Simulation summary

Rh3Pt4 (Immm), under uniaxial strain of +1.2% in the [001] direction | GGA-PBEsol | density of states within about 0.2 eV of the Fermi level 1.758 states/eV per atom | energy relative to the unstrained cell 1.892 meV/atom | uniaxial stress, positive in tension 3.355 GPa
LaScCu2O4 (P-3m1) | DSH | calculated band gap 4.45 eV
Mn3Si (P63/mmc) | MACE-MPA-0 (machine-learned potential) (remark: not the ground state) | energy of formation -0.30 eV per atom [expt.: Mn3Si (Fm-3m): formation enthalpy = -25.6 kcal/mol (298 K)]
SrGe3Te4 (Pm) | GGA-PBEsol | lowest optical phonon at the zone centre (negative if imaginary) 28.93 cm⁻¹ | onset of strong absorption (10 per μm) 0.903 eV | reflectance at 589 nm 57.43 % | refractive index at 589 nm 3.936 | extinction coefficient at 589 nm 3.552 | refractive index at 193 nm 1.212
Y2AuMg (Fm-3m), on the lattice of Y2AuZn | GGA-PBEsol | bulk modulus 90 GPa
Ta2Mo5 (I4/mmm) | GGA-PBEsol | energy of formation -0.15 eV per atom
Ta3Cu2Al4 (C2/m) | PET-OMAD-S (machine-learned potential) | bulk modulus 153 GPa
Ga2BN2Sb (P3m1), in the Al2BN2Sb lattice | r²SCAN+rVV10 | mean distance to the nearest neighbour 1.916 Å | mean distance from the Ga site to its first shell of neighbours 1.930 Å
TaNbPd6 (P2_1/m) | GGA-PBEsol | density of states within about 0.4 eV of the Fermi level 0.554 states/eV per atom
Fe7Ni (Pmmm), (100) biaxial strain, ε = +2% | EAM (force field) | volume 11.6 Å³ per atom
Al5BNP3As2 (Pm) | GGA-PBEsol | volume 17.6 Å³ per atom
Fe2Pd2Ni3 (C2/m) | EAM (force field) | shear modulus (Hill average) 45.65 GPa | Young's modulus (Hill average) 124.3 GPa | Poisson's ratio (Hill average) 0.362 | longitudinal speed of sound in a polycrystal 4.690 km/s | transverse speed of sound in a polycrystal 2.183 km/s | elastic Debye temperature 316.2 K
ZrTiIr (Imma), (001) biaxial strain, ε = +0.5% | PET-MAD-S 1.6 (machine-learned potential) | energy relative to the unstrained cell 0.490 meV/atom | mean in-plane stress, positive in tension 0.898 GPa
cadmium manganite (CdMn2O4) (Imma) | r²SCAN+rVV10 | energy of formation -1.78 eV per atom
Na2BrI, ultrathin sheet, in the Ag2BrI lattice | MS2 (remark: doubtful) | ionization potential 6.16 eV
AlGaTa2O8 (Cm) | PBE0 | calculated band gap 6.38 eV
In2O3 (C2/m), +3% biaxial strain in the (001) plane | r²SCAN | longest distance from In to its first shell of neighbours 2.831 Å | strain normal to the (001) plane -2.657 %
MnAu5 (Amm2) | PBEsol+DMFT (remark: doubtful: differences from other cells or methods may come from unequal k-meshes, smearings or other settings) | largest lasting moment of a d shell in the paramagnet 3.885 μB | largest instantaneous moment of a d shell 3.967 μB
C2N2 (Pbca), at 1 GPa | RS-DDH | calculated smallest direct gap 8.010 eV
La2Au6Al (P-3m1) | LDA (remark: doubtful) | density of states within about 0.2 eV of the Fermi level 0.415 states/eV per atom
YZnPSe (R-3m) | LDA (remark: doubtful: it includes the strain energy of another functional's geometry) | energy of formation -1.09 eV per atom
Ga4TiO8 (C2/m) | HSE06 | calculated band gap 4.23 eV
4Ha-niobium(IV) selenide | r²SCAN+D3(BJ) | density of states within about 0.4 eV of the Fermi level 0.709 states/eV per atom
dicopper selenide (Cu2Se) (P-3m1) | MACE-MPA-0 (machine-learned potential) | volume 15.9 Å³ per atom [expt.: Cu2Se (F-43m): volume = 16.60 Å³/atom (diffraction)]